Task: estimate the SevenNet-l3i5 (machine-learned potential) result for Ge3C (No. 10) (-1.2% (001) biaxial strain) (remark: doubtful: it relaxed to a cell whose proportions differ from the given one's by over 8%).
Answer: energy relative to the unstrained structure 0.509 meV per atom and ⟨σ_∥⟩ (tension positive) -0.389 GPa

Task: estimate the PBE result for GaScN2 (No. 8).
Answer: mean bond length between the Sc site and its 4 nearest neighbours 2.089 angstrom

Task: estimate the LDA result for W4S7Se (No. 6).
Answer: mean atomic volume 17.3 A^3/atom

Q: What does PBEsol give for Be3VO4 (Pm-3m)?
A: The magnetic moment per atom is 0.00 Bohr magnetons per atom.

Q: What does TPSS give for a freestanding sheet of GePH6F?
A: The electron effective mass is 0.62 m₀.

Task: estimate the LDA result for a freestanding sheet of NbSSe (uniaxially strained in-plane by +1.5%, normal to a shortest lattice vector).
Answer: electronic density of states near the Fermi level (within about 0.2 eV) 0.893 states/eV per atom, energy relative to the unstrained structure 1.858 meV per atom and 2D uniaxial stress σ (positive in tension) 1.369 N/m

Task: estimate the PET-MAD-S 1.6 (machine-learned potential) result for InGaAl2S6 (No. 146).
Answer: mean atomic volume 18.7 A^3/atom

Experiment gives MnSb (P63/mmc) a volume of 21.57 Å³/atom (diffraction).
Task: estimate the PBE result for hexagonal manganese antimonide (FM).
Answer: mean atomic volume 20.2 A^3/atom

Experimentally, SiO2 (P1) has a density of 2.281 g/cm³ (α-tridymite, triclinic (pseudo-orthorhombic)).
Q: What does PBEsol give for SiO2 (P1)?
A: The unit-cell edge length a is 4.938 angstrom, the lattice parameter b is 7.111 angstrom, the unit-cell parameter c is 7.119 angstrom, the volumetric mass density is 1.927 g/cc and the ⟨d_NN⟩ is 1.622 angstrom.

When NiSi (Pnma) is measured, the volume is 12.09 Å³/atom (diffraction).
Task: estimate the LDA result for B20 nickel monosilicide (No. 198).
Answer: mean atomic volume 10.9 A^3/atom

Task: estimate the LDA result for Zr2S3Se (No. 8).
Answer: mean atomic volume 21.6 A^3/atom

Task: estimate the HSE06@PBE result for SiGe (R-3m) (+1% uniaxial strain along [0001]).
Answer: theoretical minimum direct band gap 1.657 eV

Q: What does MACE-MPA-0 (machine-learned potential) give for In3AlSb3As (No. 6) (under uniaxial strain of +3.6% in the [010] direction)?
A: The mean atomic volume is 33.0 A^3/atom.

Task: estimate the SCAN result for Ag2CuAl (No. 156).
Answer: electronic density of states near the Fermi level (within about 0.2 eV) 0.199 states/eV per atom and mean carrier speed at the Fermi energy 10.64 10⁵ m/s

Task: estimate the PBEsol result for Ca3Pb (No. 221).
Answer: mean atomic volume 31.1 A^3/atom

Task: estimate the LDA result for PZT 50/50 (No. 123).
Answer: volumetric mass density 8.364 g/cc, ⟨d_NN⟩ 2.124 angstrom, unit-cell edge length a 4.024 angstrom, unit-cell parameter c 7.964 angstrom and mean bond length between the Zr site and its 6 nearest neighbours 2.039 angstrom